First-principles data

crystal & space group & case & method & remark & result & experiment \\
\hline
scheelite-type CsTcO4(0 0 1) slab & I4_1/a, No. 88 & thickness t = 3.5 Å & PBEsol & - & electron affinity 3.51 eV & - \\
TaMo7 & R-3m, No. 166 & tungsten dopant on a molybdenum site (site 2 of 4), site fraction 1/28 & r²SCAN+SOC & - & density of states within about 0.4 eV of the Fermi level 0.484 states/eV per atom & - \\
ordered KAuSe0.25S1.75 & Imm2, No. 44 & - & v2-sregTM & - & hole mass (harmonic mean over directions) 2.244 m_e & - \\
La2Fe2CoPtB4 & C222, No. 21 & - & r²SCAN & - & mean distance from Pt to its 4 nearest neighbours 2.115 Å & - \\
Mg2La3Au3Sn & Amm2 & Ag substituting for Mg, 1 in 8 & HSE06 & - & density of states within about 0.4 eV of the Fermi level 0.526 states/eV per atom & - \\
IrCoZn & I4mm, No. 107 & copper dopant on a cobalt site, site fraction 1/9 & HSE06 & doubtful: the cells may be in different spin or electronic states, so their differences needn't come from the stated change & density of states within about 0.4 eV of the Fermi level 0.350 states/eV per atom; spin polarisation near the Fermi level -33.20 %; net spin moment of the cell 22.63 μB; largest spin moment on one atom 2.123 μB & - \\
FrCsAu6Se4 & C2/m, No. 12 & - & r²SCAN & - & density 8.042 g/cm³; mean distance to the nearest neighbour 2.680 Å; lattice constant a 15.43 Å; lattice constant b 6.439 Å; lattice constant c 10.67 Å; β of the conventional cell 133.7 ° & - \\
Np2Rh2In & P4/mbm, No. 127 & - & PBEsol & - & density of states within about 0.2 eV of the Fermi level 2.640 states/eV per atom; spin polarisation near the Fermi level 70.90 %; largest spin moment on one atom 3.095 μB & - \\
Nb3Ni2 & I4/mmm & neutral Ni-on-Nb antisite (14-fold site), 25-atom cell, Nb-rich & HSE06 & doubtful: it includes the strain energy of another functional's geometry & defect formation energy 0.73 eV & - \\
Fe2Co2Ni & I4mm & - & PBEsol & - & net moment 1.72 μB per atom & - \\
Sr3Al2Si2 & Immm & (010) surface, 11.9 Å film & PBEsol & - & density of states within about 0.2 eV of the Fermi level 0.465 states/eV per atom & - \\
Rb2Cu2TiTe4 & C222, No. 21 & antimony dopant on a tellurium site, site fraction 1/16 & HSE06 & - & substitution energy 1.76 eV & - \\
Ca2Cu4Zn3Al & P-4m2, No. 115 & neutral copper on the zinc site (4-fold site), supercell of 30 atoms & r²SCAN & - & density of states within about 0.4 eV of the Fermi level 0.423 states/eV per atom & - \\
Al2B2N3As & Cm & (010) surface, 6.6 Å film & PBEsol & - & ionization potential 4.50 eV & - \\
UNi3Pt2 & Imm2, No. 44 & - & r²SCAN-L & doubtful: it includes the strain energy of another functional's geometry & energy of formation -0.36 eV per atom & - \\
Co2NiCu(1 0 0) slab & I-4m2, No. 119 & thickness t = 7.0 Å & PBEsol & - & net moment 1.01 μB per atom & - \\
Ni2CuS6 & C2/m, No. 12 & - & r²SCAN+D3(BJ) & - & volume 16.0 Å³ per atom & - \\
CoCuO3 & R-3, No. 148 & - & PBEsol+DMFT & - & largest lasting moment of a d shell in the paramagnet 0.557 μB; largest instantaneous moment of a d shell 1.471 μB & - \\
HfPtSi & Pnma & - & r²SCAN & - & lattice constant a 6.564 Å; lattice constant b 3.887 Å; lattice constant c 7.525 Å; density 13.89 g/cm³; mean distance to the nearest neighbour 2.557 Å; mean distance from Hf to its 15 nearest neighbours 3.035 Å & a = 6.55, b = 3.881, c = 7.505 Å (quoted from experiment, on the paper's own axes) \\
BaCuO2 & P4/mmm & neutral Ba vacancy, 32-atom cell, from the pure elements & GAM & doubtful: it includes the strain energy of another functional's geometry & defect formation energy 6.06 eV & - \\
ordered W0.5Mo0.5S1.5Se0.5 & Pmn2_1, No. 31 & two-dimensional crystal, 3 monolayers & r²SCAN+D3(BJ) & doubtful & electron affinity 5.01 eV & - \\
AuZn5(0 1 0) slab & P2_1/m, No. 11 & thickness t = 16.0 Å & r²SCAN+D3(BJ) & - & surface energy 1.36 J/m² & - \\
Ti4CoAg & P4/mmm, No. 123 & - & r²SCAN+rVV10 & - & net moment 0.09 μB per atom & - \\
ScTi2PtN & I4/mcm & (100) surface, 5.7 Å film & HISS & - & work function 3.01 eV & - \\